Q: What does HSE06 hybrid DFT give for La2GaN3 [C2/c]?
A: The electronic permittivity is 7.04, the refractive index is 2.65, the birefringence is 0.136, the reflectance below the gap is 0.205 and the electronic polarisability is 14.9 Å³ per formula unit.

In experiments on KBF4 (Pnma), the refractive index is 1.3 (avogadrite, at 589 nm) and the size of the birefringence is 0.001.
Q: What does r2SCAN meta-GGA give for avogadrite (potassium tetrafluoroborate) [Pnma, No. 62]?
A: The electronic permittivity is 1.82, the ionic permittivity is 3.49, the refractive index is 1.35, the birefringence is 0.002, the reflectance below the gap is 0.022 and the electronic polarisability is 4.12 Å³ per formula unit.

Task: estimate the r2SCAN meta-GGA result for FeSbSe [P2₁/c, No. 14].
Answer: electronic permittivity 23.7, ionic permittivity 11.4, refractive index 4.86, birefringence 0.123, reflectance below the gap 0.434 and electronic polarisability 11.4 Å³ per formula unit

Q: What does r2SCAN meta-GGA give for lithium cyanamide (Li₂CN₂) [I4/mmm, No. 139]?
A: The electronic permittivity is 2.62, the ionic permittivity is 2.39, the refractive index is 1.62, the birefringence is 0.413, the reflectance below the gap is 0.056 and the electronic polarisability is 4.88 Å³ per formula unit.

Task: estimate the HSE06 hybrid DFT result for NaCa₂IO₆ [P2₁/c, No. 14].
Answer: electronic permittivity 3.05, refractive index 1.75, birefringence 0.023, reflectance below the gap 0.074 and electronic polarisability 12.3 Å³ per formula unit

Q: What does HSE06 hybrid DFT give for usovite-type Ba₂CaCuCr₂F₁₄?
A: The electronic permittivity is 2.38, the refractive index is 1.54, the birefringence is 0.009, the reflectance below the gap is 0.046 and the electronic polarisability is 20.4 Å³ per formula unit.

Q: What does r2SCAN and r2SCAN+rVV10 give for BaSi₂S₅ [Fd-3m, No. 227] (remark: has imaginary modes)?
A: The electronic permittivity is 4.38, the refractive index is 2.09, the birefringence is 0.000, the reflectance below the gap is 0.125, the electronic polarisability is 25.1 Å³ per formula unit and the highest polar longitudinal frequency is 597 cm-1.

Q: What does HSE06 hybrid DFT give for K₂NaMoF₆ [Fm-3m, No. 225]?
A: The electronic permittivity is 2.06, the refractive index is 1.44, the birefringence is 0.000, the reflectance below the gap is 0.032 and the electronic polarisability is 9.57 Å³ per formula unit.

Task: estimate the r2SCAN meta-GGA result for Sr₃GeO₅ [I4cm, No. 108].
Answer: electronic permittivity 3.41, ionic permittivity 17.8, refractive index 1.85, birefringence 0.017, reflectance below the gap 0.089 and electronic polarisability 14.2 Å³ per formula unit

Q: What does HSE06 hybrid DFT give for lanthanum gallate (LaGaO₃) [I4/mcm, No. 140]?
A: The electronic permittivity is 4.40, the refractive index is 2.10, the birefringence is 0.057, the reflectance below the gap is 0.126 and the electronic polarisability is 7.45 Å³ per formula unit.

In experiments on Bi2Se3 (R-3m), the electronic permittivity is 25.6 (in the basal plane, infrared reflectivity).
Task: estimate the r2SCAN and r2SCAN+rVV10 result for bismuth selenide (Bi₂Se₃) [P-3m1, No. 164].
Answer: electronic permittivity 13.9, ionic permittivity 35.5, refractive index 3.73, birefringence 0.989, reflectance below the gap 0.333 and electronic polarisability 28.6 Å³ per formula unit

Q: What does r2SCAN and r2SCAN+rVV10 give for SrLaAgSe₂S [Cmcm, No. 63]?
A: The electronic permittivity is 6.36, the ionic permittivity is 8.74, the refractive index is 2.52, the birefringence is 0.110, the reflectance below the gap is 0.187 and the electronic polarisability is 23.9 Å³ per formula unit.

Task: estimate the r2SCAN meta-GGA result for CaHf(PO₄)₂ [C2/m, No. 12].
Answer: electronic permittivity 2.90, refractive index 1.70, birefringence 0.028, reflectance below the gap 0.067, electronic polarisability 14.5 Å³ per formula unit and highest polar longitudinal frequency 1232 cm-1

Q: What does r2SCAN and r2SCAN+rVV10 give for alpha-cesium antimony chloride [P-3m1, No. 164]?
A: The electronic permittivity is 3.58, the ionic permittivity is 7.16, the refractive index is 1.89, the birefringence is 0.013, the reflectance below the gap is 0.095 and the electronic polarisability is 49.6 Å³ per formula unit.

In experiments on CaNb2O6 (Pbcn), the refractive index is 2.07 (along a, alpha index).
Task: estimate the r2SCAN meta-GGA result for CaNb2O6 [P-31m] (remark: has imaginary modes).
Answer: electronic permittivity 4.38, refractive index 2.09, birefringence 0.426, reflectance below the gap 0.125, electronic polarisability 15.1 Å³ per formula unit and highest polar longitudinal frequency 746 cm-1

Q: What does HSE06 hybrid DFT give for monoclinic Cu₂SiS₃?
A: The electronic permittivity is 6.68, the refractive index is 2.58, the birefringence is 0.081, the reflectance below the gap is 0.195 and the electronic polarisability is 16.3 Å³ per formula unit.

Task: estimate the HSE06 hybrid DFT result for YMnGaO₅ [Pbam, No. 55].
Answer: electronic permittivity 4.70, refractive index 2.17, birefringence 0.235, reflectance below the gap 0.136 and electronic polarisability 11.5 Å³ per formula unit

Task: estimate the r2SCAN meta-GGA result for HfO(SO4) [Pnma] (remark: has imaginary modes).
Answer: electronic permittivity 2.76, refractive index 1.66, birefringence 0.070, reflectance below the gap 0.062, electronic polarisability 9.78 Å³ per formula unit and highest polar longitudinal frequency 1284 cm-1

As measured, Ta2O5 (phase not stated) has an electronic permittivity of 4.84 (refractive index squared) and a refractive index of 2.24 (single crystal, at 514.5 nm).
Q: What does r2SCAN meta-GGA give for Ta2O5 [Pbam]?
A: The electronic permittivity is 3.65, the ionic permittivity is 9.02, the refractive index is 1.91, the birefringence is 0.205, the reflectance below the gap is 0.098 and the electronic polarisability is 13.5 Å³ per formula unit.

Task: estimate the r2SCAN meta-GGA result for strontium pyroantimonate weberite.
Answer: electronic permittivity 3.70, ionic permittivity 9.70, refractive index 1.92, birefringence 0.015, reflectance below the gap 0.100 and electronic polarisability 17.0 Å³ per formula unit

Q: What does HSE06 hybrid DFT give for β-Y₂NCl₃ [C2/m, No. 12]?
A: The electronic permittivity is 3.58, the refractive index is 1.89, the birefringence is 0.129, the reflectance below the gap is 0.095 and the electronic polarisability is 15.2 Å³ per formula unit.

Q: What does r2SCAN+U and HSE06 give for BaMgCrF₇ [P2₁/c, No. 14]?
A: The electronic permittivity is 2.31, the ionic permittivity is 5.42, the refractive index is 1.52, the birefringence is 0.014, the reflectance below the gap is 0.043 and the electronic polarisability is 9.36 Å³ per formula unit.

Task: estimate the HSE06 hybrid DFT result for MoO(PO4) [Pnma].
Answer: electronic permittivity 3.52, refractive index 1.88, birefringence 0.127, reflectance below the gap 0.093 and electronic polarisability 9.77 Å³ per formula unit

Q: What does HSE06 hybrid DFT give for Sr2RuH6 [Fm-3m]?
A: The electronic permittivity is 3.89, the refractive index is 1.97, the birefringence is 0.000, the reflectance below the gap is 0.107 and the electronic polarisability is 12.8 Å³ per formula unit.

Q: What does r2SCAN and r2SCAN+rVV10 give for Ba₄Se₃S [R-3m, No. 166]?
A: The electronic permittivity is 4.71, the ionic permittivity is 7.43, the refractive index is 2.17, the birefringence is 0.001, the reflectance below the gap is 0.136 and the electronic polarisability is 37.1 Å³ per formula unit.

Q: What does HSE06 hybrid DFT give for AgIrF7 [Pnma]?
A: The electronic permittivity is 3.18, the refractive index is 1.78, the birefringence is 0.338, the reflectance below the gap is 0.079 and the electronic polarisability is 14.6 Å³ per formula unit.

Q: What does HSE06 hybrid DFT give for SmCuW₂O₈ [P-1, No. 2]?
A: The electronic permittivity is 4.34, the refractive index is 2.08, the birefringence is 0.163, the reflectance below the gap is 0.123 and the electronic polarisability is 19.6 Å³ per formula unit.

Measurements on TiNb2O7 (alloy, C2/m) find a refractive index of 2.37 (at 589 nm, spectroscopic ellipsometry).
Task: estimate the HSE06 hybrid DFT result for titanium niobium oxide (TiNb₂O₇) [Cm, No. 8].
Answer: electronic permittivity 4.84, refractive index 2.20, birefringence 0.086, reflectance below the gap 0.141 and electronic polarisability 17.9 Å³ per formula unit

Q: What does HSE06 hybrid DFT give for Mn₂(HPO₃)F₂ [Pnma, No. 62]?
A: The electronic permittivity is 2.63, the refractive index is 1.62, the birefringence is 0.039, the reflectance below the gap is 0.056 and the electronic polarisability is 9.01 Å³ per formula unit.

As measured, SrCoF4 (phase not stated) has a refractive index of 1.477 (at 589 nm, least principal value).
Q: What does HSE06 hybrid DFT give for SrCoF₄ [I4₁/a, No. 88]?
A: The electronic permittivity is 2.20, the refractive index is 1.48, the birefringence is 0.002, the reflectance below the gap is 0.038 and the electronic polarisability is 5.87 Å³ per formula unit.

Q: What does r2SCAN meta-GGA give for DyZnPO [R-3m, No. 166]?
A: The electronic permittivity is 7.68, the ionic permittivity is 9.77, the refractive index is 2.77, the birefringence is 0.144, the reflectance below the gap is 0.221 and the electronic polarisability is 10.8 Å³ per formula unit.

Q: What does HSE06 hybrid DFT give for ε-VO(PO4) [Cc]?
A: The electronic permittivity is 3.78, the refractive index is 1.95, the birefringence is 0.113, the reflectance below the gap is 0.103 and the electronic polarisability is 9.40 Å³ per formula unit.